{"formula": "BaPbSn2Se6 (barium lead tin selenide)", "sg": "P4/mmm, #123", "xc": "DFT-PBE", "mean density of states in a window of roughly ±0.2 eV centred on EF [states/eV per atom]": 0.406}
{"formula": "Sn4GeSi7", "sg": "Cm, #8", "case": "+2% axial strain in the [010] direction", "xc": "r2SCAN+rVV10", "mean density of states in a window of roughly ±0.4 eV centred on EF [states/eV per atom]": 0.089}
{"formula": "Co-Cu-Al compound CoCu2Al", "sg": "P4mm, #99", "xc": "PET-OMat-S (machine-learned potential)", "mean atomic volume [Å³ per atom]": 11.9}
{"formula": "gallium(III) antimonide", "xc": "PBE0", "theoretical lowest direct bandgap [eV]": 0.965, "measured": "band gap 0.67 eV (298 K)"}
{"formula": "MgZnO2 (magnesium zinc oxide)", "sg": "P3m1, #156", "xc": "MACE-MPA-0 (machine-learned potential)", "E_form [eV/atom]": -2.13}
{"formula": "Hf4Se5Te3", "sg": "Cm", "case": "Cm order with 50% unlike pairs", "xc": "PBE+D3(BJ)", "relative energy vs. the Cm ordering with 33% heteroatomic pairs [meV atom⁻¹]": 3.613}
{"formula": "VRe3P4", "sg": "Pmm2", "xc": "DFT-PBE", "mean atomic volume [Å³ per atom]": 14.0}
{"formula": "L12 Fe3Ni", "xc": "DFT-PBEsol", "elastic Debye temperature θD [K]": 501.9}
{"formula": "bismuth monotelluride", "sg": "P63/mmc, #194", "xc": "PBE+D3(BJ)", "E_form [eV/atom]": 0.18, "measured": "BiTe (P-3m1): formation enthalpy -34 kJ/mol (298 K, EMF of concentration cells)"}
{"formula": "zinc metal", "sg": "I-43d, #220", "xc": "DFT-PBEsol", "mean atomic volume [Å³ per atom]": 15.1, "measured": "Zn (P63/mmc): volume 15.21 Å³/atom (diffraction)"}
{"formula": "NbMoN2", "sg": "P-3m1", "case": "-1% biaxial strain in the (0001) plane", "xc": "DFT-PBEsol", "mean density of states in a window of roughly ±0.2 eV centred on EF [states/eV per atom]": 0.377, "⟨vF⟩ [10⁵ m/s]": 6.237, "E(ε) − E(0) [meV atom⁻¹]": 4.880, "average in-plane stress (σxx + σyy)/2 (tensile > 0) [GPa]": -7.417}
{"formula": "lead zirconate titanate 50/50", "sg": "I4mm, #107", "xc": "DFT-PBE", "frequency of the lowest Γ-point optical mode (negative values denote imaginary frequencies) [1/cm]": 20.61}
{"formula": "Ni-Al compound Ni3Al4", "sg": "C2/m, #12", "xc": "LAK", "mean density of states in a window of roughly ±0.2 eV centred on EF [states/eV per atom]": 0.480}
{"formula": "Bi4Te2Se", "sg": "R-3m", "case": "+1.6% uniaxial strain along [1-100]", "xc": "PET-OMAD-S+D3(BJ) (machine-learned potential)", "frequency of the lowest Γ-point optical mode (negative values denote imaginary frequencies) [1/cm]": 36.92}
{"formula": "CaNi2V2O8 (calcium nickel vanadium oxide)", "sg": "R-3, #148", "xc": "PBE+U", "net magnetic moment μ [μB per atom]": 0.00}
{"formula": "Sb2SeTe2", "case": "sheet", "xc": "DFT-PBEsol", "remark": "doubtful", "E_vac − E_VBM [eV]": 5.46}
{"formula": "α-cristobalite GeO2", "sg": "P41212", "xc": "MACE-MPA-0 (machine-learned potential)", "mean atomic volume [Å³ per atom]": 16.1, "measured": "GeO2 (P42/mnm): volume 9.22 Å³/atom (diffraction)"}
{"formula": "RuSe2", "sg": "Pnnm", "case": "on the lattice of FeSe2", "xc": "PET-MAD-S 1.6 (machine-learned potential)", "arithmetic mean of the Voigt and Reuss shear moduli [GPa]": 115.6, "Hill-averaged Young's modulus [GPa]": 298.6}
{"formula": "CoSb6Te2", "sg": "P-62m", "case": "on the lattice of CoAs6Te2", "xc": "DFT-r2SCAN", "remark": "doubtful", "electronic density of states at the Fermi level N(EF) [states/eV per atom]": 0.693}
{"formula": "SnSi2CGe2", "sg": "Imm2, #44", "case": "+0.8% axial strain in the [010] direction", "xc": "PET-OMAD-S (machine-learned potential)", "E(ε) − E(0) [meV atom⁻¹]": 0.530, "uniaxial tensile stress (negative in compression) [GPa]": 1.139}
{"formula": "rock-salt potassium fluoride", "case": "7.5 GPa", "xc": "DFT-r2SCAN", "cell length a [Å]": 5.066, "calculated density [g/cm^3]": 2.968, "average nearest-neighbor distance [Å]": 2.533, "shortest F–neighbor distance in the first coordination shell [Å]": 2.533, "distance from F to its farthest first-shell neighbor [Å]": 2.533, "volume change [%]": -13.49, "measured": "KF (Fm-3m) at ambient pressure: a = 5.35 Å (experimental value quoted from Bührer); KF (carobbiite, Fm-3m) at ambient pressure: density 2.48 g/cm³"}
{"formula": "fluorite hafnium(II) hydride", "sg": "Fm-3m, #225", "xc": "DFT-PBE", "calculated density [g/cm^3]": 11.36, "average nearest-neighbor distance [Å]": 2.047, "cell length a [Å]": 4.726, "⟨d⟩ from the Hf site to its 8 NNs [Å]": 2.047, "measured": "HfH2 (I4/mmm): density 11.4 g/cm³"}
{"formula": "Ti2PN", "sg": "P4/mmm, #123", "case": "9 GPa", "xc": "DFT-PBE", "mean atomic volume [Å³ per atom]": 12.1}
{"formula": "VPtSi (vanadium platinum silicide)", "sg": "F-43m, #216", "xc": "DFT-PBEsol", "net magnetic moment μ [μB per atom]": 0.33}
{"formula": "CsCl-type TiCo", "xc": "EAM (force field)", "remark": "without LO-TO splitting", "ω_max(Γ) [1/cm]": 269}
{"formula": "RuNiSi2 (ruthenium nickel silicide)", "sg": "P21, #4", "case": "-2% axial strain in the [010] direction", "xc": "MACE-MPA-0 (machine-learned potential)", "mean atomic volume [Å³ per atom]": 12.1}
{"formula": "monoclinic GaAlO3", "sg": "C2/m", "case": "+0.75% biaxial strain in the (001) plane", "xc": "DFT-PBEsol", "remark": "doubtful", "out-of-plane strain normal to (001) [%]": -0.422}
{"formula": "Hf2ZrTaO8", "sg": "Pmm2", "xc": "DFT-PBEsol", "remark": "doubtful", "mean density of states in a window of roughly ±0.4 eV centred on EF [states/eV per atom]": 0.290}
{"formula": "rock-salt SnSe", "sg": "Fm-3m", "case": "-2% biaxial strain in the (001) plane", "xc": "PET-OMat-S (machine-learned potential)", "mean atomic volume [Å³ per atom]": 26.8, "measured": "unstrained SnSe (Fm-3m): volume 27.27 Å³/atom (diffraction)"}
{"formula": "GaAlSb2 (gallium aluminum antimonide)", "sg": "R3m, #160", "case": "biaxial ε∥ = +1%, (0001) plane", "xc": "DFT (LDA)", "E(ε) − E(0) [meV atom⁻¹]": 2.170, "average in-plane stress (σxx + σyy)/2 (tensile > 0) [GPa]": 1.214}
{"formula": "In3Ga2P2As3", "sg": "R3m, #160", "case": "biaxial ε∥ = +0.5%, (0001) plane", "xc": "WC", "mean atomic volume [Å³ per atom]": 25.6}
{"formula": "anatase (titania)", "case": "biaxial ε∥ = +3%, (001) plane", "xc": "PET-MAD-S 1.6 (machine-learned potential)", "E(ε) − E(0) [meV atom⁻¹]": 17.90, "average in-plane stress (σxx + σyy)/2 (tensile > 0) [GPa]": 8.363}